formula; space group; system; theory; remark; calculated Eg (direct) [eV]; experimental value
CdZn2SSe2; Cm; under uniaxial strain of -0.5% in the [100] direction; HSE06@PBE; -; 1.889; -
2H-SiC; -; -; r2SCAN; -; 4.446; SiC (3C, F-43m): smallest direct gap = 5.8 eV (X5v-X1c critical point transition, assigned with band calculation, reflectivity)
Mg2SiGeO6; Cm; -; PBE; -; 3.185; -
MoSe2; -; 2D slab; HSE03; -; 1.744; -
GeBi3SbTe7; P3m1; -2.25% biaxial (0001) strain at constant perpendicular cell length; HSE06@PBE; doubtful: the step to a band edge, which was taken from another method's bands, may not hold here; 0.565; -
InAlO3; C2/m; under 6 GPa; RPBE; -; 2.647; -
Sn2GeSiO8; Pmmm; -; vdW-DF-C09; -; 0.672; -
Si2N2O; Cmc21; -1% uniaxial strain along [100]; HSE06; -; 6.526; -
PbSe; -; sheet; optB88-vdW; -; 1.417; -
Hf2Sn2S7Te; Cm; under 4 GPa; LAK; -; 0.376; -
GeSi3; P-4m2; -; GW (G₀W₀@PBEsol); -; 1.139; -
In4TeSe2S; P3m1; -; HSE06@PBE; -; 0.747; -
In2GaAlAs3P; Cm; (001) in-plane biaxial strain of -1.2%; PBE0@PBE; -; 1.910; -
Pb2HfTiO6; P4mm; input geometry with Cm symmetry; HSE06; -; 4.075; -
fluorite-type SiO2; -; -; HSE06; -; 3.589; SiO2 (P42/mnm): optical gap = 8.75 eV (single crystal, 290 K, optical absorption threshold)
RbBr; Fm-3m; on the lattice of RbI; HSE06@PBE; -; 4.938; unstrained RbBr (rock salt, Fm-3m): band gap = 7.2 eV (mostly low-temperature values)
berlinite (AlPO4); P3121; (0001) in-plane biaxial strain of +0.8%; PBEsol; -; 5.705; -
Sn2SSe3; P2/m; +3.6% biaxial strain in the (001) plane, other dimensions held; HSE06@PBE; doubtful; 1.011; -
Bi5SbTe9; -; 2D slab; PBEsol+D3(BJ); -; 1.189; -
Ba4PbO5; I4/mmm; -; HSE06; -; 1.918; -
LiSbO2; R-3m; -; GW (G₀W₀@PBE); -; 1.714; -
Ba2HfO4; I4/mmm; under 8 GPa; HSE06@PBE; -; 5.155; -
fluorite TiO2; -; -; r2SCAN; -; 2.179; TiO2 (anatase, I41/amd): smallest direct gap = 3.5 eV
WSTe; P-3m1; -2.25% biaxial (0001) strain at constant perpendicular cell length; GW (G₀W₀@PBE); -; 1.835; -